cubic double perovskite barium bismuth oxide by r²SCANh -> calculated band gap 0.62 eV
Ac2NiO4 in Immm by r²SCAN+U+rVV10 -> calculated band gap 1.70 eV
lithium calcium germanate in Pmn2₁ by hybrid DFT (HSE06) -> calculated band gap 6.00 eV
monoclinic sodium metathioantimonite by HSE06 with spin-orbit coupling -> calculated band gap 1.35 eV [lab value: band gap = 1.73 eV (monoclinic, powder, 300 K, UV-Vis diffuse reflectance)]
molybdenum dichloride in P1̄ by r²SCAN+U+rVV10 -> calculated band gap 2.98 eV
LiCoP₃O₉ in P1 by r²SCAN+U -> calculated band gap 3.56 eV
AgHg₂AuO₄ in P1̄ by hybrid DFT (HSE06) -> calculated band gap 1.87 eV
trisodium orthovanadate in Pmn2₁ by r²SCAN+U -> calculated band gap 4.50 eV
LuAuSi in F4̄3m by hybrid DFT (HSE06) -> calculated band gap 0.43 eV
Zr₂N₂S in P6₃/mmc by DFT (PBE) -> calculated band gap 0.61 eV [lab value: Zr2N2S (P63/mmc): optical gap = 2.9 eV (film, nanostructure, 99 nm, ellipsometry)]
ClF in P21/c by hybrid DFT (HSE06) -> calculated band gap 3.81 eV
RhIr2Te3Cl3 in C2/m by hybrid DFT (HSE06) -> calculated band gap 1.78 eV
C2H4O2Se in P-1 by r²SCAN+D4 -> calculated band gap 3.68 eV
Pb₂Au₄SeS₃ in C2 by hybrid DFT (HSE06) -> calculated band gap 1.92 eV
CsAgSe in P4/nmm by hybrid DFT (HSE06) -> calculated band gap 1.61 eV
Mg₃AlN₃ in R3m by hybrid DFT (HSE06) -> calculated band gap 3.20 eV
Na₂MgSe₂ in Pbcn by hybrid DFT (HSE06) -> calculated band gap 3.20 eV
Sr₃GeO₅ in I4cm by DD-r²SCANH with spin-orbit coupling -> calculated band gap 5.93 eV
dilithium peroxide in P6̄m2 by DFT (r2SCAN) -> calculated band gap 2.35 eV [lab value: Li2O2 (P63/mmc): optical gap = 3.0 eV (powder, 295 K, UV/Vis diffuse reflectance)]
BaV₃S₆Cl₂ in P321 by hybrid DFT (HSE06) -> calculated band gap 0.73 eV
CuMnFeO4 in Imma by r²SCAN+U -> calculated band gap 0.00 eV
CrTeBr in I4₁md by r²SCAN+rVV10 -> calculated band gap 0.72 eV
caesium tetraiodoaluminate in I4̄ by G0W0 with spin-orbit coupling -> calculated band gap 5.76 eV
CdSiAsP in I2₁2₁2₁ by hybrid DFT (HSE06) -> calculated band gap 1.85 eV